Simulation summary

zinc-blende MgSe was studied in HSE, where its calculated Eg equals 3.7 eV. Experiment gives it a band gap of 4.0 eV (zincblende).

monoclinic Rb2TiNbSe6 in Cm, #8 was studied in r²SCAN+rVV10, where its calculated Eg equals 0.0 eV.

Within r²SCANh, hexagonal Na2LiAs in P63/mmc, #194 is found to have a calculated Eg of 1.4 eV.

hexagonal CdTe in P6422, #181 was studied in GGA-PBE, where its calculated Eg equals 0.0 eV. As measured, CdTe (F-43m) has a band gap of 1.56 eV (0 K).

Within r²SCAN+U, trigonal Cs2Ni2As2O3(AsO4)2 in P3, #143 is found to have a calculated Eg of 2.6 eV.

BaCu2TiSe4 in P2/c was studied in HSEsol, where its calculated Eg equals 1.8 eV.

Within HSE, hexagonal CsNbSe3 in P63mc, #186 is found to have a calculated Eg of 0.5 eV.

tetragonal K2NaPrAs2 in P-4m2, #115 was studied in HSE (remark: 4f levels left out), where its calculated Eg equals 1.9 eV.

defect chalcopyrite CdGa2Se4 was studied in HSE, where its calculated Eg equals 2.4 eV. Experimentally, it has a band gap of 2.43 eV.

Within HSEsol, CsCl-type CsBr in Pm-3m, #221 is found to have a calculated Eg of 5.6 eV. As measured, it has a band gap of 7.3 eV.

TlY2F7 in C2/m was studied in GGA-PBE, where its calculated Eg equals 3.4 eV.

LuFe2Si2 in I4/mmm was studied in r²SCAN, where its calculated Eg equals 0.0 eV.

Within HSE, orthorhombic HgF2 in Pnma, #62 is found to have a calculated Eg of 2.7 eV.

orthorhombic Ag2SrSiTe4 in I222, #23 was studied in HSE, where its calculated Eg equals 0.1 eV.

triclinic PI5Cl3 in P-1, #2 was studied in HSE, where its calculated Eg equals 2.1 eV.

Within r²SCAN, orthorhombic CoPt2 in Immm, #71 is found to have a calculated Eg of 0.0 eV.